DFT results

Formula	Space group	System	lab value	Method	Remark	Result
trigonal CaPtP	No. 164	neutral vacancy on the Ca sublattice (V_{Ca}), 54-atom supercell	-	DFT-HSE06	-	N(E) within ~0.4 eV of E_F 0.369 states/eV per atom
tetragonal BaPbNb2O6	No. 123	-	-	BEEF-vdW	-	N(E) within ~0.4 eV of E_F 0.307 states/eV per atom
TaMo3Se4S2Te2	Cm	-	-	HSE06+D3(BJ)	-	N(E) within ~0.4 eV of E_F 0.253 states/eV per atom
L12 Fe3Ga	No. 221	-	Fe3Ga (Fm-3m): ordered moment 2.5 μB (for Fe)	WC	-	N(E) within ~0.4 eV of E_F 0.695 states/eV per atom; electron spin polarization in an energy window around E_F -12.80 %; highest spin moment of any atom 2.286 μ_B
FePd2O6	-	Co substituting for Pd in a sheet, 1 in 8	-	r2SCAN+rVV10	doubtful: the cells may be in different spin or electronic states, so their differences needn't come from the stated change	N(E) within ~0.4 eV of E_F 0.221 states/eV per atom; electron spin polarization in an energy window around E_F -91.42 %; total magnetic moment per cell 9 μ_B; highest spin moment of any atom 2.225 μ_B
triclinic TaMo3S4Se4	No. 1	-	-	r2SCAN+D3(BJ)	-	N(E) within ~0.4 eV of E_F 0.279 states/eV per atom
Fe2Si	P-3m1	Sb substituting for Si, 16.7% Sb	-	r2SCAN+rVV10	-	N(E) within ~0.4 eV of E_F 0.630 states/eV per atom; electron spin polarization in an energy window around E_F -39.08 %; total magnetic moment per cell 25.59 μ_B; highest spin moment of any atom 2.839 μ_B
rhombohedral Nb7Rh	No. 166	-	-	DFT (LDA)	-	N(E) within ~0.4 eV of E_F 0.908 states/eV per atom
hexagonal SrAu6Ga4	No. 187	-	-	DFT-r2SCAN	-	N(E) within ~0.4 eV of E_F 0.318 states/eV per atom
T′-La2CuO4	I4/mmm	B substituting for Cu, 1 in 5	-	DFT-r2SCAN	-	N(E) within ~0.4 eV of E_F 0.090 states/eV per atom
tetragonal ScMn4Al8	No. 139	neutral vacancy on the Mn sublattice (V_{Mn}), 26-atom supercell	-	HISS	-	N(E) within ~0.4 eV of E_F 0.305 states/eV per atom
Rh2CuAgAl8	P-1	neutral O interstitial, 24-atom cell	-	DFT-r2SCAN	-	N(E) within ~0.4 eV of E_F 0.245 states/eV per atom
tetragonal Ta4FePt	No. 124	neutral vacancy on the Pt sublattice (V_{Pt}), 24-atom supercell	-	HISS	-	N(E) within ~0.4 eV of E_F 0.672 states/eV per atom
trigonal Co2AlSi2	No. 164	Re on the Co site (Re_{Co}), site fraction 1/12	-	vdW-DF-C09	-	N(E) within ~0.4 eV of E_F 0.403 states/eV per atom
rhombohedral Ti3Nb2Al2C3	No. 166	neutral Ti on the Nb site (Ti_{Nb}), 40-atom supercell	-	DFT-PBEsol	-	N(E) within ~0.4 eV of E_F 0.363 states/eV per atom
cubic Hf2MoPt	No. 225	Zr on the Hf site (Zr_{Hf}), x_Zr = 6.25%	-	revTPSS	-	N(E) within ~0.4 eV of E_F 0.419 states/eV per atom
La2PuB6C3	R-3m	-	-	DFT (LDA)	not the ground state	N(E) within ~0.4 eV of E_F 0.692 states/eV per atom; electron spin polarization in an energy window around E_F 60.83 %; highest spin moment of any atom 4.779 μ_B
triclinic HfZr3V2N6	No. 2	-	-	DFT-PBEsol	doubtful: it relaxed to a cell whose proportions differ from the given one's by over 8%	N(E) within ~0.4 eV of E_F 0.479 states/eV per atom
orthorhombic Pd14CuBi	No. 38	-	-	r2SCAN+SOC	-	N(E) within ~0.4 eV of E_F 1.273 states/eV per atom
trigonal Sn5Te7	No. 164	Sb on the Sn site (Sb_{Sn}) (site 2 of 3), site fraction 1/15	-	DFT-r2SCAN	-	N(E) within ~0.4 eV of E_F 0.473 states/eV per atom
hexagonal CoNi2InSb	No. 187	Sn on the In site (Sn_{In}), site fraction 1/6	-	DFT-PBEsol	-	N(E) within ~0.4 eV of E_F 0.813 states/eV per atom; electron spin polarization in an energy window around E_F -7.47 %; highest spin moment of any atom 0.250 μ_B
rhombohedral Zr2Ni3Sn2	No. 160	neutral Sn on the Zr site (Sn_{Zr}) (13-fold site), 28-atom supercell	-	DFT-PBEsol	-	N(E) within ~0.4 eV of E_F 0.520 states/eV per atom
BaPt4In6	P-6m2	neutral In vacancy (12-fold site), 33-atom cell	-	SOGGA	-	N(E) within ~0.4 eV of E_F 0.405 states/eV per atom
orthorhombic La2Ni3PtSi2Ge2	No. 24	-	-	DFT-PBEsol	-	N(E) within ~0.4 eV of E_F 0.585 states/eV per atom; mixing energy relative to La2Ni3PtGe4 and La2Ni3PtSi4 in the P-4m2 structure 3.139 meV atom⁻¹
cubic NbNiCuAl	No. 216	-	-	DFT (LDA)	-	N(E) within ~0.4 eV of E_F 0.586 states/eV per atom
Mg6CuGaO8	P4/mmm	-	-	MS-B86bl	-	N(E) within ~0.4 eV of E_F 0.046 states/eV per atom
orthorhombic La3Pt3P2	No. 63	-	-	rev-vdW-DF2	-	N(E) within ~0.4 eV of E_F 0.479 states/eV per atom
trigonal CsNaCd2Sb2	No. 164	As on the Sb site (As_{Sb}), site fraction 1/8	-	DFT-HSE06	-	N(E) within ~0.4 eV of E_F 0.024 states/eV per atom
monoclinic ScCu5Ga7	No. 8	-	-	DFT-r2SCAN	-	N(E) within ~0.4 eV of E_F 0.246 states/eV per atom
monoclinic Nb2WMo8	No. 12	-	-	EV93	-	N(E) within ~0.4 eV of E_F 0.536 states/eV per atom
tetragonal La3Cu4Al4	No. 121	Zn on the Cu site (Zn_{Cu}), site fraction 1/12	-	vdW-DF3-opt2	-	N(E) within ~0.4 eV of E_F 0.554 states/eV per atom
orthorhombic Sc3P2	No. 62	-	-	DFT-HSE06	-	N(E) within ~0.4 eV of E_F 0.469 states/eV per atom